[GGA-PBEsol] 39R-SiC [R3m], +0.75% uniaxial strain along [0001]: avg. transverse strain εT = -0.069 %
[GGA-PBE] rock-salt ScAs [Fm-3m]: bulk modulus K = 86 GPa
[GGA-PBEsol] Ti3HfSi4 [Pmmm], constrained to the Ti3VSi4 lattice: average nearest-neighbour interatomic distance = 2.550 Å, mean Hf-site bond distance (CN = 12) = 2.728 Å
[GGA-PBE] In2Ga5As7 [R3m]: volume = 25.4 A^3/atom
[GGA-PBE] FeGa3 [P42/mnm], ε_biax = +3% in the (001) plane: volume = 16.6 A^3/atom; vs measured: unstrained FeGa3 (P42/mnm): volume 16.07 Å³/atom (diffraction)
[GGA-PBE] PbCdS2 [P4/mmm]: volume = 23.9 A^3/atom
[GGA-PBEsol] Pb3Sn2ZnTe6 [P4mm]: E_f = -0.27 eV atom⁻¹
[DFT-LDA] GeSiCSn [P3m1], +3.6% uniaxial deformation along [0001]: density of states within about 0.2 eV of the Fermi energy = 0.114 states/eV per atom